{"compound": "ordered Bi2Se1.5S1.5", "space_group": "Pmc21", "method": "derived from AMSET without the carriers' screening of phonons (r2SCAN's bands fitted to HSE06's, with spin-orbit coupling), and from the phonons' Boltzmann equation (r2SCAN+rVV10)", "ZT at optimal n-type doping (T = 300 K, calculated κL)": 0.12}
{"compound": "Li2NbMoO6", "space_group": "R3", "method": "DFT-r2SCAN", "remark": "the magnetic order is undecided", "net spin moment [μ_B/atom]": 0.1}
{"compound": "TaAlSi", "space_group": "Fdd2", "method": "DFT-r2SCAN", "bulk modulus K [GPa]": 170}
{"compound": "Sr2EuMgSi2O8", "space_group": "P2/c", "system": "temperature: 300", "method": "DFT-r2SCAN", "four-phonon scattering rate of heat-carrying phonons normalized to their total rate at room temperature (Boltzmann equation, r2SCAN functional) [%]": 19.3, "phonon mean free path at which the normalized cumulative κL reaches 0.5 (BTE with r2SCAN, T = 300 K) [nm]": 2.1}
{"compound": "AgAuSiSe3", "space_group": "Cc", "method": "AMSET without the carriers' screening of phonons (r2SCAN's bands fitted to HSE06's, with spin-orbit coupling)", "AMSET-calculated electron mobility μe at 600 K [cm² V⁻¹ s⁻¹]": 18, "maximum n-type power factor at 600 K (AMSET) [μW/(cm K²)]": 11.5, "n-type Seebeck coefficient S (10¹⁹ cm⁻³, 600 K, AMSET) [μV K⁻¹]": -424, "ZT at optimal n-type doping (T = 600 K, assumed κL)": 0.55, "AMSET electron mobility along the second-best axis at 600 K [cm² V⁻¹ s⁻¹]": 17, "polar optical phonon scattering rate of electrons in the pure crystal at 600 K [per ps]": 124.2}
{"compound": "PdPt2Al6", "space_group": "P-3m1", "system": "wavelength: 532, thickness: 10", "method": "DFT-PBEsol", "colour coordinate a*": -10, "b*": 43, "chroma C*": 44, "solar absorptance of a flat surface [%]": 20, "luminous transmittance in daylight (10 nm film) [%]": 60, "hyperbolic bandwidth [eV]": 0.00}
{"compound": "TaPt2", "space_group": "Immm", "system": "(051) surface", "method": "DFT-r2SCAN", "WF [eV]": 5.0}
{"compound": "BaLa4Si3O13", "space_group": "P63", "method": "DFT-r2SCAN", "mean linear thermal expansion coefficient at room temperature within the full quasi-harmonic approximation (r2SCAN) [ppm/K]": 8.4, "fraction of the positive contribution to thermal expansion canceled by modes with negative Grüneisen parameters at room temperature (r2SCAN) [%]": 0.00}
{"compound": "BiAlTeO6", "space_group": "P-31c", "method": "DFT-r2SCAN", "net spin moment [μ_B/atom]": 0.0}
{"compound": "ReAlSi", "space_group": "I4mm", "method": "DFT-r2SCAN", "E_form [eV/atom]": -0.5}
{"compound": "ZnInGaSnO6", "space_group": "R3", "system": "temperature: 300, bands: hse06, carriers: electrons, doping: 19", "method": "phonons at Γ and the response to a field (r2SCAN)", "total (electronic + ionic) dielectric constant passed to AMSET": 14.4, "effective polar phonon energy [meV]": 66}
{"compound": "NaAu3Ga4S8", "space_group": "Pbam", "method": "r2SCANh", "low-frequency dielectric constant": 10}
{"compound": "Ba2CuGa3", "space_group": "P-6m2", "method": "r2SCAN+rVV10", "E_form [eV/atom]": -0.4}
{"compound": "BaC6F", "space_group": "P63/mmc", "method": "DFT-r2SCAN", "optical transmission window width above the lowest-energy plasmon [eV]": 0.86, "hyperbolic bandwidth [eV]": 1.81, "chroma C*": 33, "L*": 75, "colour coordinate a*": -11, "b*": 31}
{"compound": "BaCaNb2O6", "space_group": "R32", "method": "DFT-r2SCAN", "net spin moment [μ_B/atom]": 0.0}
{"compound": "CdP2", "space_group": "I4122", "method": "DFT-r2SCAN", "crystal density [g cm⁻³]": 4.31, "decomposition energy (negative if stable) [meV/atom]": 20, "cohesion energy [eV/atom]": 2.81, "expt.": "CdP2 (α, Pna21): density = 4.19 g/cm³ (single crystal, directly measured density)"}
{"compound": "KBC5", "space_group": "P-6m2", "method": "G₀W₀@r2SCAN, with spin-orbit coupling where it matters, averaged at 300 K, over all directions", "⟨me*⟩ (G₀W₀) [m_0]": 0.25}
{"compound": "BiAsTe2S", "space_group": "R3m", "method": "DFT-HSE06", "calculated band gap [eV]": 0.9}
{"compound": "Ru2IrZnSi2", "space_group": "P-3m1", "method": "DFT-r2SCAN", "shear modulus [GPa]": 117, "Young's modulus of elasticity [GPa]": 307}
{"compound": "KAl3SnP4", "space_group": "P63mc", "system": "temperature: 300", "method": "r2SCAN+rVV10", "lattice contribution to the c-axis thermal conductivity at room temperature from Boltzmann transport theory at the r2SCAN level [W/mK]": 1.90}
{"compound": "HfTa6Al", "space_group": "Pm-3", "method": "DFT-PBEsol", "net spin moment [μ_B/atom]": 0.0}
{"compound": "Zr4N3", "space_group": "P4/mmm", "method": "DFT-PBEsol", "E_form [eV/atom]": -1.7}
{"compound": "Ta2NiBe3", "space_group": "R-3m", "system": "(12-32) surface", "method": "DFT-r2SCAN", "surface energy [J/m²]": 2.9}
{"compound": "luzonite-type In0.25Ga0.75N", "method": "DFT-HSE06", "calculated Eg^dir [eV]": 2.19, "expt.": "In0.25Ga0.75N (alloy, P63mc): band gap = 2.55 eV (film, 105 nm, 295 K, optical transmission)"}